* trigonal Ba₂CrOsO₆ (P-3m1, #164): r2SCAN+U mean atomic volume 14 Å³ per atom
* SiHF3 (Cmc21): r2SCAN+D4 mean atomic volume 14 Å³ per atom
* rhombohedral SbSCl₉ (trichlorosulfonium hexachloroantimonate) (R-3m, #166): r2SCAN+D4 mean atomic volume 27 Å³ per atom
* monoclinic ZrSnO₄ (P2/c, #13): r2SCAN+rVV10 mean atomic volume 12 Å³ per atom
* cubic HfPd₂Cd (Fm-3m, #225): r2SCAN mean atomic volume 17 Å³ per atom
* monoclinic BeSiO₃ (C2/c, #15): r2SCAN mean atomic volume 10 Å³ per atom
* rhombohedral Ca₂O (R-3m, #166): r2SCAN mean atomic volume 21 Å³ per atom
* orthorhombic Mg₃SeBr₄ (I2₁2₁2₁, #24): PBE mean atomic volume 40 Å³ per atom
* LaAgTc2O6 (Pmma): r2SCAN mean atomic volume 12 Å³ per atom
* orthorhombic BaAg₂SnTe₄ (I222, #23): r2SCAN+rVV10 mean atomic volume 34 Å³ per atom
* orthorhombic dicalcium silicide: r2SCAN mean atomic volume 28 Å³ per atom
* monoclinic Li₂SiO₃ (dilithium metasilicate) (C2/m, #12): r2SCAN mean atomic volume 7 Å³ per atom; vs experimental value: Li2SiO3 (Cmc21): volume 9.84 Å³/atom (diffraction)
* monoclinic V₃O₅ (trivanadium pentoxide) (Cc, #9): r2SCAN+U mean atomic volume 10 Å³ per atom; vs experimental value: V3O5 (C2/c): volume 10.17 Å³/atom (diffraction)
* TiNiAs (Pnma): PBE mean atomic volume 14 Å³ per atom
* monoclinic LiMnO₂ (lithium manganese dioxide) (C2, #5): r2SCAN mean atomic volume 9 Å³ per atom; vs experimental value: LiMnO2 (Pmmn): volume 9.23 Å³/atom (diffraction)
* trigonal Li₂SeBr₆ (P-31m, #162): r2SCAN+rVV10 mean atomic volume 26 Å³ per atom
* rhombohedral Mn₃Ti₃O₈ (R-3m, #166): r2SCAN mean atomic volume 11 Å³ per atom
* tetragonal NiTiN₂ (I4₁/amd, #141): r2SCAN mean atomic volume 9 Å³ per atom
* orthorhombic MoMn₂Co₃As₃ (Imm2, #44): r2SCAN mean atomic volume 14 Å³ per atom
* rhombohedral MnBr₂ (manganous bromide) (R3m, #160): r2SCAN+U mean atomic volume 28 Å³ per atom
* CuAl2-type Ta₂Ni (I4/mcm, #140): r2SCAN mean atomic volume 15 Å³ per atom; vs experimental value: volume 15.69 Å³/atom (diffraction)
* cubic ZrPdB (F-43m, #216): r2SCAN mean atomic volume 15 Å³ per atom
* ThMn2Si2 (I4/mmm): r2SCAN+rVV10 mean atomic volume 17 Å³ per atom; vs experimental value: volume 16.97 Å³/atom (diffraction)
* tetragonal MgMn₄Te₅ (I-4, #82): r2SCAN+rVV10 mean atomic volume 31 Å³ per atom
* rhombohedral CdI₂ (cadmium diiodide) (R-3m, #166): HSE06+D3 mean atomic volume 34 Å³ per atom; vs experimental value: volume 35.47 Å³/atom (diffraction)
* tetragonal Sr₂NbO₄ (I4/mmm, #139): r2SCAN mean atomic volume 15 Å³ per atom
* tetragonal Ta₂Co₅B₂P (P4/mbm, #127): r2SCAN mean atomic volume 11 Å³ per atom
* rhombohedral YZn₃N₃ (R3m, #160): HSE06 mean atomic volume 12 Å³ per atom
* monoclinic NaNiAlO₄ (P2/m, #10): r2SCAN+rVV10 mean atomic volume 9 Å³ per atom
* YPtCl7 (R3): r2SCAN+rVV10 mean atomic volume 27 Å³ per atom
* TlCu(SO4)(OH) (P21/m): r2SCAN+rVV10 mean atomic volume 13 Å³ per atom; vs experimental value: volume 12.96 Å³/atom (diffraction)
* Mn2F7 (P-1): r2SCAN+rVV10 mean atomic volume 12 Å³ per atom